Computed values

VRuO$_{2}$F$_{6}$ (Amm2) by r2SCAN+rVV10 => mass density 4.23 g/cm3, ΔE vs. competing phases 32 meV/atom, cohesive energy (E$_{coh}$) 4.52 eV per atom
Y3SiTe6 (C2/m) by r2SCAN+D4 => net magnetization 0.00 μB/atom
Al$_{4}$Zn$_{4}$Mg$_{3}$Cu$_{5}$LiSe$_{16}$(1$\bar{1}$1) surface (P1) by r²SCAN => γ$_{surf}$ 0.46 J/m²
YScO$_{4}$ (Cm) by r²SCAN => theoretical band-gap energy 4.11 eV
ordered In$_{0.2}$Al$_{0.8}$N (Cc) by HSE06 => heat of formation -1.16 eV per atom
potassium platinum sulfide K$_{2}$Pt$_{3}$S$_{4}$ (Fmmm) by r²SCAN => net magnetization 0.00 μB/atom
TiCoSb (P-62m) by r²SCAN => G 57 GPa, Young's modulus E 150 GPa [observed: TiCoSb (F-43m): Young's modulus 196 GPa (sound velocities)]
Sn7As18 (R-3m) by r2SCAN+rVV10 => G 23 GPa, Young's modulus E 57 GPa